Computed values

At the GGA-PBEsol level, H_i^{0} in monoclinic GeLaO5Y (#7) (simulation box of 32 atoms) shows a total spin moment per cell of 1 μB and a highest spin moment of any atom of 0.118 μB.
According to GGA-PBE, H_i^{0} in monoclinic Au7InO4 (#12) (simulation box of 36 atoms) has a largest displacement magnitude among host-lattice atoms of 0.675 Å.
According to PET-OMAD-S+D3(BJ) (machine-learned potential), tetragonal Ga3PSb2 (#119) has an E_form of -0.1 eV atom⁻¹.
According to PBE+D3(BJ), a sheet of InGaSSe (P3m1) (4 layers) has a cleavage energy E_cl of 0.3 J m-2.
At the r2SCAN+rVV10 level, a monoclinic AlGa3N3P(010) slab (#8) (thickness t = 6.7 Å) shows a surface formation energy of 1.1 J m-2.
At the GGA-PBEsol level, a neutral Sr vacancy in LiSrTiH6 (F-43m) (36-atom cell) shows a total spin moment per cell of 2 μB and a highest spin moment of any atom of 0.322 μB.
At the LDA level, the (010) surface of Sc2TiSiO7 (Cm) (8.6 Å film) shows a calculated smallest valence-to-conduction band gap at the same k-point of 3.921 eV.
At the GGA-PBE level, S substituting for C in rock-salt HfC (Fm-3m) (1 in 27) shows a density of states within about 0.4 eV of the Fermi energy of 0.154 states/eV per atom.
According to GGA-PBEsol, Fe_Cu in tetragonal AlCoCuRu (#119) (1 of 8 replaced) has a density of states within about 0.4 eV of the Fermi energy of 1.021 states/eV per atom, a spin polarization ratio near the Fermi energy of -20.18 % and a highest spin moment of any atom of 1.737 μB.
According to LDA, a two-dimensional crystal of alpha-OSn (#129) (number of layers: 5) has a cleavage energy E_cl of 0.6 J m-2.
At the PET-OMat-S (machine-learned potential) level, a neutral Al-on-Sb antisite in Al3AsSb2 (Cm) (under -1% of biaxial strain in the (001) plane, 30-atom cell, from the pure elements) shows an E_form of 2.3 eV.
At the GGA-PBEsol level, a hexagonal C2SiTi(10-10) slab (#186) (thickness t = 14.0 Å) shows a surface formation energy of 2.1 J m-2.
At the r²SCAN level, trigonal C2SiW (#156) (remark: doubtful: it includes the strain energy of another functional's geometry) shows an E_form of 0.3 eV atom⁻¹.
At the SevenNet-0 (machine-learned potential) level, YNbO4 (P21) shows a frequency of the lowest Γ-point optical mode (negative values denote imaginary frequencies) of 75.35 cm-1.
At the TPSS level, H_i^{0} in bcc Cr (32-atom simulation cell, with respect to the elemental phases) (remark: doubtful: it includes the strain energy of another functional's geometry) shows an E_form of 0.7 eV.
According to GGA-PBEsol, monoclinic HfO2STeZr (#4) (remark: doubtful: it includes the strain energy of another functional's geometry) has an excess enthalpy over a mechanical mixture of P21 Zr2O2STe and P21 Hf2O2STe of -0.401 meV per atom.
According to GGA-PBE, Fe_Mn in rhombohedral MnO3Zr (#161) (1 of 8 replaced) has an energy of substitution of 1.2 eV.
At the GGA-PBEsol level, orthorhombic ordered AlP0.5Sb0.5 (#25) shows a Debye temperature from elastic wave velocities of 364.5 K.
At the GGA-PBEsol level, a tetragonal ordered Hf0.5Zr0.5Se2(100) slab (#119) (thickness t = 10.5 Å) shows a VBM depth below vacuum of 5.8 eV.
According to GGA-PBE, an orthorhombic ordered Mg0.5Zn0.5F2(100) slab (#65) (thickness t = 10.1 Å) has a VBM depth below vacuum of 8.8 eV.
At the r²SCAN level, the (010) surface of TaWSi4 (Cmmm) (11.9 Å film) shows an E_vac − E_F of 4.4 eV.
According to r²SCAN, Mo_V in tetragonal Na3O4V (#121) (biaxial ε_∥ = +2.4% on (001), doping level 1/4) has a total spin moment per cell of 1 μB and a highest spin moment of any atom of 0.366 μB.
According to PBEsol+D3(BJ), alpha-Bi2Se3 has an average volume per atom of 27 Å³/atom. In the lab, it shows a volume of 28.38 Å³/atom (diffraction).
According to GGA-PBEsol, Zn substituting for Al in AlBN2 (R3m) (1 in 7) (remark: doubtful: the moment doesn't fit the electron count, so bands are partly filled on this k-mesh) has a total spin moment per cell of 0.665 μB and a highest spin moment of any atom of 0.086 μB.
According to PBE+D3(BJ), a two-dimensional crystal of rhombohedral BiSbTe3 (#160) (number of layers: 2) (remark: doubtful) has an E_vac − E_CBM of 4.4 eV.
At the rev-vdW-DF2 level, a two-dimensional crystal of monoclinic Ge2SSe3Sn2 (#6) (number of layers: 2) shows a calculated smallest valence-to-conduction band gap at the same k-point of 0.912 eV.
According to r²SCAN, C substituting for B in YRu3B2 (P6/mmm) (16.7% C) has a density of states within about 0.4 eV of the Fermi energy of 0.588 states/eV per atom.
At the SevenNet-l3i5 (machine-learned potential) level, orthorhombic CdMgOS2Zn (#36) shows a G_Hill of 19.54 GPa, a polycrystalline Young's modulus (Hill) of 53.22 GPa, a highest phonon frequency at q = 0 for the cell used in the calculation of 407.0 cm-1 and an excess enthalpy over a mechanical mixture of Cmc21 MgCdZnO3 and Cmc21 MgCdZnS3 of 27.00 meV per atom.
According to r²SCAN, a tetragonal Ag2S(100) slab (#96) (thickness t = 4.5 Å) has an E_vac − E_CBM of 4.3 eV. When Ag2S (P21/c) is measured, the electron affinity is 3.66 eV.
At the r2SCAN+rVV10 level, an orthorhombic GeO4Ti(010) slab (#65) (thickness t = 9.6 Å) (remark: doubtful: it includes the strain energy of another functional's geometry) shows a surface formation energy of 1.5 J m-2.
According to MACE-MPA-0 (machine-learned potential), the (001) surface of LiI (Fm-3m) (8.9 Å film) has a surface formation energy of 0.1 J m-2.
At the r²SCAN level, a two-dimensional crystal of S2Sb3Sc3SeTe6 (remark: doubtful: it includes the strain energy of another functional's geometry) shows a mixing enthalpy ΔH_mix with respect to ScSbSeTe2 and ScSbSTe2 in the same 2D structure of 0.987 meV per atom.